compound & space group & system & theory & remark & volume [Å³ per atom] & measured \\
\hline
Hg$_2$Mg$_3$Te$_5$ & R3m & at 2 GPa & PET-MAD-S 1.6 (machine-learned potential) & - & 32.8 & - \\
Ag$_2$Y$_2$Ba$_2$SeS$_5$ & Cm & - & DFT (PBEsol) & - & 24.1 & - \\
BiSbNb$_2$O$_8$ & I$\bar{4}$ & - & MS-B86bl & - & 13.3 & - \\
In4P3As & P3m1 & +0.8% uniaxial strain along [0001] & r2SCAN meta-GGA & - & 26.5 & - \\
tetrataenite (FeNi) & - & +1.5% uniaxial strain along [100] & DFT-LDA & - & 10.4 & unstrained FeNi (P4/mmm): volume 11.49 Å³/atom (diffraction) \\
magnesium sesquicarbide (Mg$_2$C$_3$) & Pnnm & -3.6% biaxial strain in the (001) plane & vdW-DF & - & 12.7 & - \\
aluminum antimonide (AlSb) & - & at 2 GPa & r2SCAN meta-GGA & - & 28.6 & AlSb (F-43m) at ambient pressure: volume 28.86 Å³/atom (diffraction) \\
rhombohedral Be$_2$HgZnS$_4$ & R3m & - & DFT (PBEsol) & - & 17.9 & - \\
Ge$_3$Se & Cmcm & - & r²SCAN+rVV10 & - & 20.2 & - \\
GaIr$_4$Fe$_3$ & P4/mmm & - & DFT (PBEsol) & - & 13.3 & - \\
GeSi$_2$ & I$\bar{4}$m2 & +2.4% uniaxial strain along [001] & GFN1-xTB (tight binding) & - & 22.9 & - \\
InB$_3$As$_4$ & R3m & at 10 GPa & GFN1-xTB (tight binding) & - & 14.2 & - \\
Sn$_2$Pd$_2$Ba & C2/m & - & MACE-MPA-0 (machine-learned potential) & - & 26.2 & - \\
hexagonal diamond silicon & P6$_3$/mmc & +1% uniaxial strain along [0001] & HSE12 & - & 20.1 & unstrained Si (Fd-3m): volume 20.02 Å³/atom (298 K, diffraction) \\
Cd$_4$SSe$_3$ & Pm & -1.6% biaxial strain in the (001) plane & r2SCAN meta-GGA & - & 27.6 & - \\
Zn$_4$OTe$_3$ & P$\bar{4}$3m & - & PET-OMAD-S (machine-learned potential) & - & 23.0 & - \\
lanthanum lutetium oxide (LaLuO$_3$) & P$\bar{6}$m2 & - & DFT (PBEsol) & - & 19.6 & - \\
Hg$_3$NCl$_3$ & Pm & - & DFT (PBEsol) & - & 24.4 & - \\
Cu$_2$SiS$_3$ & Cmc2$_1$ & -2% biaxial strain in the (001) plane & r2SCAN meta-GGA & - & 17.0 & - \\
Li$_2$GeN$_2$ & I4/mmm & - & AM05 & - & 15.1 & - \\
lithium thiogallate (LiGaS$_2$) & I$\bar{4}$2d & - & PET-OMat-S (machine-learned potential) & - & 20.5 & LiGaS2 (Pna21): volume 20.01 Å³/atom (diffraction) \\
SnPdPt & C2/m & - & r2SCAN meta-GGA & - & 17.1 & - \\
LaAgSe2 & P2/m & - & DFT (PBEsol) & - & 27.5 & - \\
RhV$_2$C & R$\bar{3}$m & - & r2SCAN meta-GGA & - & 11.4 & - \\
InCu$_2$Ba$_2$ & Immm & - & HSE06 hybrid DFT & doubtful: this method may have relaxed the cell to another structure than the given one & 30.6 & - \\
InGd$_2$La & P4/mmm & - & MACE-MPA-0 (machine-learned potential) & not the ground state & 31.0 & - \\
PdIrBaO$_6$ & P312 & - & MACE-MPA-0 (machine-learned potential) & - & 15.8 & - \\
In$_2$PBi & R3m & - & PET-MAD-S 1.6 (machine-learned potential) & - & 31.5 & - \\
Bi$_2$Mn$_2$Ba & I4/mmm & at 1 GPa & HSE06 hybrid DFT & - & 29.9 & - \\
SnCdTl$_2$Te$_4$ & I$\bar{4}$2m & - & HSE06 hybrid DFT & - & 43.0 & - \\
Al$_3$GaSc$_2$N$_6$ & P3m1 & - & DFT (PBEsol) & - & 9.4 & - \\
Ta$_2$HfC$_2$ & Immm & - & HISS+SOC & - & 13.5 & - \\